RuAl2 in Pnma, orthorhombic / HSE12 / calculated band gap 0.00 eV [experimental value: RuAl2 (Fddd): band gap 0.3 eV (polycrystal, 95% dense, Arrhenius fit of resistivity above 500 K)]
ordered Si0.5Ge0.5SSe in C2/m, monoclinic, superlattice period 2 + 2 / SCAN+rVV10 / calculated band gap 1.64 eV
BeMg2SSe2 in Imm2, orthorhombic / HSE06 hybrid DFT / calculated band gap 3.77 eV
NbGeO4 in Cmmm, orthorhombic, superlattice period 1 + 1 / LDA (VWN) / calculated band gap 0.00 eV
Mg4CoCu3 in P4/mmm, tetragonal / HSEsol / calculated band gap 0.00 eV
TiTaNbCo in F-43m / r2SCAN meta-GGA / calculated band gap 0.00 eV
ordered Ta1.5Nb1.5Te in R32, rhombohedral, superlattice period 1 + 1 / r2SCAN meta-GGA / calculated band gap 0.00 eV
K2InGaS4 in P1, 2 + 2 superlattice / HSE06 hybrid DFT (remark: doubtful: the cells may differ in a second way, such as a distortion that only some of them made, so their differences needn't come from the stated change) / calculated band gap 3.65 eV